Ga2AlNP2 (space group I-4m2), (100) surface, 5.5 Å film by PBEsol → ionization energy 5.09 eV
L12 Pt₃Ti(311) surface (space group Pm3̄m, cubic), 7.1 Å thick by r2SCAN+SOC → work function 4.93 eV; vs observed: Pt3Ti (Pm-3m): work function 5.02 eV (single crystal, (111) face, ultraviolet photoelectron spectroscopy)
SrBeSbH (space group P3m1), (11-20) surface, 4.2 Å film by MS-PBEl → electron affinity 2.59 eV
Cu₂Pt₃W(101) surface (space group P4/mmm, tetragonal), 8.0 Å thick by r2SCAN → work function 5.22 eV
TaInO₃ (space group C2/m, monoclinic) by r2SCAN (remark: doubtful) → hole mass (harmonic mean over directions) 1.683 m_e
Cu₆PdPt (space group P4/mmm, tetragonal), neutral Pt vacancy, calculated in a cell of 32 atoms by HSE06 → density of states within about 0.4 eV of the Fermi level 0.245 states/eV per atom
Ga₃CuGe (space group P3₁21, trigonal) by HSE06 → calculated band gap 0.00 eV
ZrHfIBr₃Cl₂ (space group P1, triclinic) by r2SCAN+D3(BJ) → density 4.709 g/cm³, mean distance to the nearest neighbour 2.616 Å, lattice constant a 6.183 Å, lattice constant b 6.718 Å, lattice constant c 6.745 Å, mean distance from I to its 2 nearest neighbours 2.854 Å
InAuNi₂Sb(112̄0) surface (space group P3m1, trigonal), 8.5 Å thick by PBEsol → surface energy 1.09 J/m2
Sc₂CF₂ (space group P3̄m1, trigonal), 2D sheet, thickness of 2 layers by rVV10 → electron affinity 4.11 eV
Cu₆AuMn (space group P6̄m2, hexagonal), neutral Cu vacancy (site 1 of 2), 24-atom cell, μi = μi(pure element) by r2SCAN+rVV10 (remark: not the ground state) → defect formation energy 1.00 eV
Ta2MoWN2 (space group P4mm) by PBEsol → density of states within about 0.4 eV of the Fermi level 0.238 states/eV per atom, energy of mixing from TaMoN and TaWN in the P4/nmm structure -1.873 meV/atom
AlGaPdLa(112̄0) surface (space group R3m, rhombohedral), 4.2 Å thick by BLYP → calculated band gap 0.00 eV
Ir3Ni4 (space group I4/mmm) by r2SCAN+rVV10 → density of states within about 0.4 eV of the Fermi level 1.396 states/eV per atom
SnGe13 (space group Cm), neutral Ge vacancy (site 5 of 13), 42-atom cell by HSE06 → calculated gap between filled and empty levels 0.000 eV
AuBe₁₂ (space group I4/mmm, tetragonal), substitutional Ag on the Au site, 1 in every 4 substituted by r2SCAN+D3(BJ) → substitution energy 0.50 eV
Pd₆Y₂B (space group Fm3̄m, cubic), substitutional Zn on the Pd site, 1 in every 24 substituted by r2SCAN → substitution energy 1.36 eV
CuIr₂Sc₃ (space group Cmmm, orthorhombic) by PET-OMat-S (machine-learned potential) → shear modulus (Hill average) 54.06 GPa, Young's modulus (Hill average) 142.4 GPa, Poisson's ratio (Hill average) 0.317, longitudinal speed of sound in a polycrystal 4.609 km/s, transverse speed of sound in a polycrystal 2.386 km/s, elastic Debye temperature 309.3 K
TiCo6Al5 (space group Cmmm) by BLYP → calculated band gap 0.00 eV
SnAlAu₂Ba (space group P4/nmm, tetragonal), neutral Sn on the Au site (4-fold site), 30-atom cell, μi = μi(pure element) by PBEsol (remark: doubtful: it relaxed to a cell whose proportions differ from the given one's by over 8%) → defect formation energy 0.37 eV
Cu2SnTe3 (space group Imm2), (100) surface, 4.3 Å film by r2SCAN+SOC (remark: doubtful: it includes the strain energy of another functional's geometry) → surface energy 0.31 J/m2
ZnCd₄Te₅(100) surface (space group I4̄, tetragonal), 5.1 Å thick by PBEsol → ionization energy 5.36 eV
LaCu7O12 (space group Im-3) by BEEF-vdW → density of states within about 0.4 eV of the Fermi level 0.458 states/eV per atom
Zr3TiN4 (space group P-1), neutral Zr vacancy (site 2 of 2), 32-atom cell by r2SCAN → mean outward shift of the defect site's first shell of neighbours 0.084 Å, largest shift of a host atom 0.158 Å
Ag₄Pd₅Pt(110) surface (space group P4/mmm, tetragonal), 5.9 Å thick by r2SCAN → mean distance to the nearest neighbour 2.755 Å, distance between the film's outermost nuclei 4.109 Å, shortest distance between two atoms 2.661 Å
Pd₇V₅(110) surface (space group C2/m, monoclinic), 10.3 Å thick by optPBE-vdW → work function 4.86 eV
Au₂CsP (space group Cmcm, orthorhombic) by HSE06 → volume 32.4 Å³/atom
TaHfS₂Se₂ (space group C2/m, monoclinic), 2D sheet, 1-layer slab by rVV10 → density of states within about 0.2 eV of the Fermi level 0.417 states/eV per atom
Mo₄W₂TaTi₂(001) surface (space group C2/m, monoclinic), 6.7 Å thick by PBEsol → surface energy 2.87 J/m2
AlCuNi₂ (space group I4̄m2, tetragonal), substitutional Co on the Ni site (site 1 of 2), 1 in every 16 substituted by PBEsol → lattice constant a 3.563 Å, lattice constant c 7.087 Å, mean distance from the doped site to its 12 nearest neighbours 2.510 Å, change in volume per atom -0.067 %
CsRbS2 (space group Imm2), neutral Cs vacancy, 32-atom cell by LDA (remark: doubtful: the moment doesn't fit the electron count, so bands are partly filled on this k-mesh) → net spin moment of the cell 0.542 μB, largest spin moment on one atom 0.053 μB
InCu₂BSe₄ (space group I4̄, tetragonal), substitutional Br on the Se site, 1 in every 20 substituted by PBEsol (remark: doubtful: the moment doesn't fit the electron count, so bands are partly filled on this k-mesh) → calculated widest gap near the Fermi level 0.494 eV, calculated gap between filled and empty levels 0.000 eV